First-principles data

Crystal & Space group & Method & Remark & Volume [Å³/atom] & expt. \\
\hline
HfGaAl$_2$ & I4/mmm, No. 139 & optB88-vdW & - & 17.5 & - \\
Ag$_2$CrInO$_4$ & C2/m, No. 12 & PET-OMat-S (machine-learned potential) & not the ground state & 14.0 & - \\
SrCa2As2 & P-3m1 & PET-OMat-S+D3(BJ) (machine-learned potential) & - & 29.6 & - \\
EuGe2-type CaSi$_2$ & - & DFT-LDA & - & 20.1 & volume = 22.25 Å³/atom (diffraction) \\